formula  symmetry  system  theory  remark  total magnetic moment per atom [μB/atom]  measured
BaNiZnBr6 (barium nickel zinc bromide)  P312  -  TASK  -  0.22  -
intermetallic MnCo  Pmma  -  GGA-PBEsol  -  0.00  -
Heusler Co2MnSi  -  under biaxial strain of +1.5% in the (110) plane  HSE  -  1.27  unstrained Co2MnSi (Fm-3m): saturation moment per atom = 1.225 μB
NbCo2Cu  P4/mmm  on the lattice of NbRh2Cu  LDA (VWN)  -  0.00  -
intermetallic YMn2Hg  R3m  -  PBEsol+SOC  doubtful: a missing or small moment may come from starting with too little spin, or none  0.00  -
PtVS3Te  P3m1  -  GGA-PBEsol  -  0.19  -
V3Ge2Sn  Imm2  -  HSE  doubtful  0.70  -
intermetallic Co4CuAgAl2  Cmmm  under biaxial strain of +4.5% in the (001) plane  HISS  doubtful: the run may have ended in a false, metastable or unconverged electronic or spin state  0.91  -
CsCl-type MnNi  -  -  vdW-DF-cx  -  2.18  -
Pt3Ni2In  P4/mmm  -  HSE  -  0.54  -
intermetallic CrIr3  Pm-3m  under biaxial strain of -0.75% in the (110) plane  LAK  -  0.33  -
intermetallic FeIr3  P4/mmm  -  GGA-PBEsol  -  0.00  -